Computed values

Crystal & Symmetry & Theory & Result & experimental value \\
\hline
tetragonal strontium lead fluoride SrPbF$_4$ & P4/nmm & PBE+D3(BJ) & D$_{calc}$ 6.171 g cm⁻³; average distance from each atom to its closest neighbor 2.350 angstrom; lattice parameter a 4.524 angstrom; lattice parameter c 9.751 angstrom; mean bond length between the Sr site and its 4 nearest neighbours 2.506 angstrom & - \\
trigonal NaPSeTe & P3m1 & DFT (PBEsol) & D$_{calc}$ 3.492 g cm⁻³; average distance from each atom to its closest neighbor 2.565 angstrom; lattice parameter a 4.453 angstrom; lattice parameter c 7.214 angstrom; mean bond length between the P site and its 4 nearest neighbours 2.557 angstrom & - \\
NbCrP & Pnma & DFT (PBE) & D$_{calc}$ 7.147 g cm⁻³; average distance from each atom to its closest neighbor 2.418 angstrom; lattice parameter a 6.266 angstrom; lattice parameter b 3.535 angstrom; lattice parameter c 7.380 angstrom; mean bond length between the Cr site and its 12 nearest neighbours 2.675 angstrom & a = 6.228, b = 3.526, c = 7.378 Å (orthorhombic TiNiSi-type, single crystal, 300 K, Pnma setting, single-crystal x-ray diffraction, on the paper's own axes) \\
orthorhombic indium tantalum selenide InTaSe$_4$ & Cmmm & DFT (PBEsol) & D$_{calc}$ 6.670 g cm⁻³; average distance from each atom to its closest neighbor 2.567 angstrom; lattice parameter a 8.742 angstrom; lattice parameter b 9.239 angstrom; lattice parameter c 3.771 angstrom; mean bond length between the In site and its 6 nearest neighbours 2.708 angstrom & - \\
trigonal hafnium zirconium aluminum nitride HfZrAlN$_3$ & P3m1 & DFT (PBE) & D$_{calc}$ 8.586 g cm⁻³; average distance from each atom to its closest neighbor 2.163 angstrom; lattice parameter a 3.120 angstrom; lattice parameter c 7.769 angstrom; mean bond length between the Al site and its 6 nearest neighbours 2.124 angstrom & - \\
monoclinic tantalum molybdenum nitride TaMo$_3$N$_4$ & P2/m & DFT (r2SCAN) & D$_{calc}$ 10.67 g cm⁻³; average distance from each atom to its closest neighbor 2.184 angstrom; lattice parameter a 4.950 angstrom; lattice parameter b 2.885 angstrom; lattice parameter c 5.720 angstrom; β (conventional cell) 90.20 degrees & - \\
NbN & P63mc & DFT (PBE) & D$_{calc}$ 6.701 g cm⁻³; average distance from each atom to its closest neighbor 1.984 angstrom; lattice parameter a 3.189 angstrom; lattice parameter c 6.015 angstrom; minimum Nb–neighbor distance d$_{min}$ 1.984 angstrom & NbN (δ, cubic, B1 (rock-salt), Fm-3m): density 8.47 g/cm³ (calculated from X-ray lattice constants) \\
hexagonal indium aluminum germanide InAlGe & P6$_3$/mmc & DFT (PBEsol) & D$_{calc}$ 5.438 g cm⁻³; average distance from each atom to its closest neighbor 2.755 angstrom; lattice parameter a 4.382 angstrom; lattice parameter c 7.874 angstrom; mean bond length between the Al site and its 3 nearest neighbours 2.530 angstrom & - \\
FeF2 & P42/mnm & DFT (PBEsol) & D$_{calc}$ 4.487 g cm⁻³; average distance from each atom to its closest neighbor 2.001 angstrom; lattice parameter c 2.771 angstrom; mean bond length between the Fe site and its 6 nearest neighbours 2.048 angstrom & density 4.28 g/cm³ (rutile), a = 4.7, c = 3.31 Å (rutile) \\
cubic cadmium tin sulfide Cd$_3$SnS$_4$ & Pm$\bar{3}$m & DFT (r2SCAN) & D$_{calc}$ 5.712 g cm⁻³; average distance from each atom to its closest neighbor 2.769 angstrom; lattice parameter a 5.538 angstrom; mean bond length between the Sn site and its 3 nearest neighbours 2.769 angstrom & - \\
YSiGeNbS8 & I-4m2 & DFT (LDA) & D$_{calc}$ 3.557 g cm⁻³; average distance from each atom to its closest neighbor 2.239 angstrom; lattice parameter a 8.250 angstrom; lattice parameter c 7.395 angstrom; first-shell ⟨d⟩ at the S site 2.163 angstrom & - \\
orthorhombic CsRbSnBrI$_5$ & Imm2 & DFT (r2SCAN) & D$_{calc}$ 4.412 g cm⁻³; average distance from each atom to its closest neighbor 3.097 angstrom; lattice parameter a 8.265 angstrom; lattice parameter b 8.302 angstrom; lattice parameter c 11.54 angstrom; first-shell ⟨d⟩ at the Br site 2.646 angstrom & - \\
trigonal TiPt$_4$Te$_6$Se$_4$ & P3m1 & rev-vdW-DF2 & D$_{calc}$ 8.914 g cm⁻³; average distance from each atom to its closest neighbor 2.656 angstrom; lattice parameter a 3.909 angstrom; mean bond length between the Pt site and its 6 nearest neighbours 2.626 angstrom & - \\
tetragonal tungsten selenide WSe$_3$ & P$\bar{4}$2$_1$m & DFT (PBE) & D$_{calc}$ 4.047 g cm⁻³; average distance from each atom to its closest neighbor 2.310 angstrom; lattice parameter a 13.19 angstrom; lattice parameter c 3.971 angstrom; first-shell ⟨d⟩ at the Se site 2.861 angstrom & - \\
Ti3SiO8 & C2/m & DFT (PBE) & D$_{calc}$ 4.151 g cm⁻³; average distance from each atom to its closest neighbor 1.866 angstrom; lattice parameter a 9.038 angstrom; lattice parameter b 5.826 angstrom; lattice parameter c 4.553 angstrom; β (conventional cell) 90.15 degrees & - \\
trigonal NiCuSbAs & P3m1 & DFT (PBEsol) & D$_{calc}$ 8.087 g cm⁻³; average distance from each atom to its closest neighbor 2.458 angstrom; lattice parameter a 3.888 angstrom; lattice parameter c 5.003 angstrom; mean bond length between the Ni site and its 8 nearest neighbours 2.508 angstrom & - \\
monoclinic NbSn$_3$S$_4$Se$_4$ & Pm & PBE+D3(BJ) & D$_{calc}$ 5.159 g cm⁻³; average distance from each atom to its closest neighbor 2.527 angstrom; lattice parameter a 6.706 angstrom; lattice parameter b 3.634 angstrom; lattice parameter c 11.91 angstrom; β (conventional cell) 97.89 degrees & - \\
AgMn4O8 & R-3m & DFT (PBEsol) & D$_{calc}$ 4.803 g cm⁻³; average distance from each atom to its closest neighbor 1.947 angstrom; lattice parameter a 5.660 angstrom; lattice parameter c 17.03 angstrom; mean bond length between the Ag site and its 6 nearest neighbours 2.454 angstrom & - \\
monoclinic HfSi$_2$O$_6$ & C2 & DFT (PBE) & D$_{calc}$ 3.766 g cm⁻³; average distance from each atom to its closest neighbor 1.666 angstrom; lattice parameter a 9.901 angstrom; lattice parameter b 5.012 angstrom; lattice parameter c 5.879 angstrom; β (conventional cell) 91.82 degrees & - \\
tetragonal LaGeGa & I$\bar{4}$m2 & DFT (PBE) & D$_{calc}$ 6.569 g cm⁻³; average distance from each atom to its closest neighbor 2.739 angstrom; lattice parameter a 4.392 angstrom; lattice parameter c 14.74 angstrom; mean bond length between the Ga site and its 3 nearest neighbours 2.491 angstrom & - \\
rhombohedral titanium niobium oxide TiNbO$_4$ & R$\bar{3}$m & DFT (PBE) & D$_{calc}$ 5.678 g cm⁻³; average distance from each atom to its closest neighbor 2.118 angstrom; lattice parameter a 3.504 angstrom; lattice parameter c 16.90 angstrom; mean bond length between the Ti site and its 8 nearest neighbours 2.145 angstrom & - \\
tetragonal barium bismuth niobium oxide Ba$_2$BiNbO$_6$ & P4/mmm & DFT (PBE) & D$_{calc}$ 6.876 g cm⁻³; average distance from each atom to its closest neighbor 2.271 angstrom; lattice parameter a 4.331 angstrom; lattice parameter c 8.658 angstrom; mean bond length between the Ba site and its 12 nearest neighbours 3.065 angstrom & - \\
hexagonal Hg$_3$Li intermetallic & P6$_3$/mmc & DFT (PBE) & D$_{calc}$ 11.30 g cm⁻³; average distance from each atom to its closest neighbor 3.021 angstrom; lattice parameter a 6.557 angstrom; lattice parameter c 4.804 angstrom; mean bond length between the Li site and its 12 nearest neighbours 3.150 angstrom & a = 6.24, c = 4.794 Å (hexagonal) \\
orthorhombic ordered Mg$_{0.75}$Zn$_{0.25}$O & Cmmm & DFT (PBEsol) & D$_{calc}$ 4.447 g cm⁻³; average distance from each atom to its closest neighbor 2.103 angstrom; lattice parameter a 5.971 angstrom; lattice parameter b 8.453 angstrom; lattice parameter c 2.993 angstrom; minimum Zn–neighbor distance d$_{min}$ 2.132 angstrom & - \\
orthorhombic Cu$_3$PBi & Pmm2 & DFT (PBEsol) & D$_{calc}$ 8.159 g cm⁻³; average distance from each atom to its closest neighbor 2.376 angstrom; lattice parameter a 3.254 angstrom; lattice parameter b 3.848 angstrom; lattice parameter c 6.999 angstrom; mean bond length between the Bi site and its 6 nearest neighbours 2.776 angstrom & - \\
tetragonal zirconium molybdenum nitride Zr$_2$MoN$_3$ & I4/mmm & DFT (PBEsol) & D$_{calc}$ 7.915 g cm⁻³; average distance from each atom to its closest neighbor 2.186 angstrom; lattice parameter a 3.161 angstrom; lattice parameter c 13.46 angstrom; mean bond length between the Mo site and its 6 nearest neighbours 2.248 angstrom & - \\
cubic lanthanum copper hafnium sulfide La$_2$CuHfS$_6$ & Fm$\bar{3}$m & DFT (PBEsol) & D$_{calc}$ 5.633 g cm⁻³; average distance from each atom to its closest neighbor 2.513 angstrom; lattice parameter a 9.435 angstrom; mean bond length between the Hf site and its 6 nearest neighbours 2.427 angstrom & - \\
trigonal TaSi$_2$Ge$_3$ & P3m1 & DFT (PBE) & D$_{calc}$ 5.493 g cm⁻³; average distance from each atom to its closest neighbor 2.440 angstrom; lattice parameter a 3.918 angstrom; lattice parameter c 10.35 angstrom; mean bond length between the Ta site and its 4 nearest neighbours 2.565 angstrom & - \\
NaHTa2O6 & R3 & DFT (PBE) & D$_{calc}$ 6.205 g cm⁻³; average distance from each atom to its closest neighbor 1.846 angstrom; lattice parameter a 5.165 angstrom; lattice parameter c 16.75 angstrom; mean bond length between the Na site and its 3 nearest neighbours 2.395 angstrom & - \\
rhombohedral Li$_2$Cu intermetallic & R3m & DFT (PBE) & D$_{calc}$ 3.019 g cm⁻³; average distance from each atom to its closest neighbor 2.656 angstrom; lattice parameter a 2.674 angstrom; mean bond length between the Cu site and its 12 nearest neighbours 2.665 angstrom & - \\
RuCu2 & Fm-3m & DFT (PBE) & D$_{calc}$ 7.985 g cm⁻³; average distance from each atom to its closest neighbor 2.488 angstrom; lattice parameter a 5.747 angstrom; mean bond length between the Ru site and its 8 nearest neighbours 2.488 angstrom & - \\
α-PbO2-type SiO$_2$ & - & DFT (PBEsol) & D$_{calc}$ 4.310 g cm⁻³; average distance from each atom to its closest neighbor 1.769 angstrom; lattice parameter a 4.083 angstrom; lattice parameter b 5.043 angstrom; lattice parameter c 4.497 angstrom; mean bond length between the Si site and its 6 nearest neighbours 1.788 angstrom & density 4.3 g/cm³ (seifertite), a = 4.099, b = 5.018, c = 4.547 Å (powder, on the paper's own axes) \\